Calculated properties

## BiCuTeO6 (space group Pc, #7)
r2SCAN meta-GGA results
V/N: 12.4 Å³ per atom

## SrNi3 (space group R-3m, #166)
r2SCAN meta-GGA results
V/N: 18.0 Å³ per atom

## Cs3La2CeS6 (space group C2/m, #12)
r2SCAN+rVV10 results
V/N: 32.0 Å³ per atom

## La2Pd3GaAl4 (space group P-4m2, #115)
r2SCAN meta-GGA results
V/N: 19.9 Å³ per atom

## RbHgGeSe3 (space group C2/m, #12)
r2SCAN+rVV10 results
V/N: 30.0 Å³ per atom

## Ca3Ac2PuN6 (space group C2/m, #12)
r2SCAN meta-GGA results
V/N: 17.3 Å³ per atom

## KRhHF6 (space group P1, #1)
r2SCAN meta-GGA results
V/N: 13.6 Å³ per atom

## KNaNb2O6 (space group Pm, #6)
r2SCAN meta-GGA results
V/N: 12.7 Å³ per atom

## MnCo2AuN (space group P4/mmm, #123)
r2SCAN meta-GGA results
V/N: 11.7 Å³ per atom

## HoIr2Si2 (space group I4/mmm, #139)
r2SCAN meta-GGA results
V/N: 16.2 Å³ per atom

## Cu2HfS3 (space group P2_1/m, #11)
r2SCAN+rVV10 results
V/N: 19.0 Å³ per atom

## CeNbO4 (space group I41/a)
r2SCAN+U results
V/N: 13.8 Å³ per atom
measured: CeNbO4 (C2/c): volume 13.52 Å³/atom (diffraction)